formula  space group  case  theory  remark  result  experiment
ZnTe  -  (001)-plane biaxial strain: +1.2%  r²SCAN  -  average volume per atom 29 Å^3/atom  unstrained ZnTe (F-43m): volume 28.22 Å³/atom (diffraction)
Co₅N₈  F4̄3m  -  GGA-PBEsol  -  D(E) averaged from about 0.4 eV below to about 0.4 eV above EF 0.626 states/eV per atom; spin polarization near EF 1.23 %; highest spin moment of any atom 0.179 Bohr magnetons  -
Mo₂PSe₂  R3̄m  -  r2SCAN+rVV10  -  D(E) averaged from about 0.2 eV below to about 0.2 eV above EF 0.795 states/eV per atom  -
ZnCd₃S₄  Cm  -2.4% strain applied along the [100] axis  r²SCAN  -  cell length a 14.70 Å; b lattice parameter 4.091 Å; c-axis length 7.054 Å; D_calc 4.646 g/cm^3; average nearest-neighbour interatomic distance 2.434 Å; shortest Cd–neighbor distance in the first coordination shell 2.503 Å  -
W₄S₃Se₅  P3m1  (0001)-plane biaxial strain: +1%  GFN1-xTB (tight binding)  -  average volume per atom 18 Å^3/atom  -
HgMgSeTe  R3m  -1.5% strain applied along the [11̄00] axis  MACE-MPA-0 (machine-learned potential)  without LO-TO splitting  highest phonon wavenumber at q = 0 (without LO–TO splitting) 225 cm^-1  -
SiGe  P6₃mc  (0001)-plane biaxial strain: -1.5%  DFT-LDA  without LO-TO splitting  highest phonon wavenumber at q = 0 (without LO–TO splitting) 511 cm^-1  Si0.5Ge0.5 (diamond-type random alloy, Fd-3m): highest zone-centre phonon 490 cm⁻¹ (film, 300 K, Raman scattering)
BaSr2Ti3O9  Cmmm  -  GGA-PBE  -  formation enthalpy -3.1 eV atom⁻¹  -
Nb₂CGe  R3̄m  -  SevenNet-0 (machine-learned potential)  -  incompressibility 186 GPa  -
Cu₂Na₂TeO₆  C2/m  -  r2SCAN+rVV10  doubtful  reciprocal of the direction-averaged inverse hole effective mass 3.594 m_e  -
Fe₂CoO₄  Fd3̄m  (001)-plane biaxial strain: -2%  PET-OMat-S (machine-learned potential)  -  strain energy Es 5.313 meV/atom; ⟨σ∥⟩ (tension positive) -3.928 GPa  -
TaCuAl2  I4/mmm  on the lattice of TaTiAl2  GGA-PBEsol  -  D(E) averaged from about 0.2 eV below to about 0.2 eV above EF 1.201 states/eV per atom; ⟨vF⟩ 2.618 10⁵ m/s  -
HgZnMgTe₃  Imm2  (001)-plane biaxial strain: -1%  GGA-PBEsol  -  average volume per atom 32 Å^3/atom  -
Sr₂RbAsI₂  P6̄m2  -  GGA-PBE  -  lowest q = 0 optical phonon frequency ν_opt (minus sign if imaginary) 37.46 cm^-1  -
Se  C2/m  -  TPSS  doubtful  D(E) averaged from about 0.2 eV below to about 0.2 eV above EF 0.151 states/eV per atom  -
NbTaKNaO₆  R3  -  SevenNet-l3i5 (machine-learned potential)  doubtful; without LO-TO splitting  highest phonon wavenumber at q = 0 (without LO–TO splitting) 898 cm^-1  -
Bi₃In₅  I4/mcm  under 2 GPa pressure  PET-OMat-S (machine-learned potential)  -  average volume per atom 29 Å^3/atom  -
Cd₂Mg₂SeTe₃  Cm  +1.6% strain along [001], no Poisson relaxation  HSE06@PBE  -  theoretical energy gap 1.9 eV  -
TiZrBa₂O₆  P4/mmm  +2% (110) biaxial strain, out-of-plane dimension fixed  GGA-PBEsol  -  theoretical direct gap Eg,dir 2.203 eV  -
Ni₂Pt₃MnFe₂  Pmmm  -  MACE-MPA-0 (machine-learned potential)  -  lowest q = 0 optical phonon frequency ν_opt (minus sign if imaginary) 87.90 cm^-1  -
Al₂GaAsSb₂  Imm2  -  PET-OMAD-S+D3(BJ) (machine-learned potential)  -  average volume per atom 26 Å^3/atom  -
HfCd₂GeO₆  R3  under 4 GPa pressure  HSE06@PBE  -  theoretical direct gap Eg,dir 3.895 eV  -
karrooite (Ti₂MgO₅)  -  -  GGA-PBE  doubtful  electron effective mass m* 1.76 m_e  -
Hf4ZrSe9Te  P3m1  -  r2SCAN+rVV10  -  D(E) averaged from about 0.4 eV below to about 0.4 eV above EF 0.094 states/eV per atom  -
Cu2TlSe2  I4/mmm  -  PW91  -  D(E) averaged from about 0.2 eV below to about 0.2 eV above EF 0.502 states/eV per atom  -
AlPd₃Ti₂Cl₂  I4̄m2  -  PBE+D3(BJ)  -  average volume per atom 18 Å^3/atom  -
KCdI3  Pm-3m  at 6 GPa  r²SCAN  -  cell length a 5.602 Å; D_calc 5.026 g/cm^3; average nearest-neighbour interatomic distance 3.033 Å; shortest Cd–neighbor distance in the first coordination shell 2.801 Å; largest Cd–ligand distance in the first coordination shell 2.801 Å; relative volume variation -16.17 %  -
AlGaP₂  Pmn2₁  -  PET-MAD-S 1.6 (machine-learned potential)  -  incompressibility 81 GPa  -
VNF  Cmmm  -  GGA-PBEsol  not the ground state; doubtful  highest spin moment of any atom 1.044 Bohr magnetons  -
AgBaAs  P6₃/mmc  -  GGA-PBE  doubtful: so small a gap may close between the k-points  theoretical energy gap 0.1 eV  -
tungstenite (WS₂)  P6₃/mmc  (0001)-plane biaxial strain: +3%  LDA (VWN)  -  electron effective mass m* 0.43 m_e  -
In₂BSb₃  P3̄m1  -  PET-OMat-S (machine-learned potential)  -  lowest q = 0 optical phonon frequency ν_opt (minus sign if imaginary) 16.44 cm^-1  -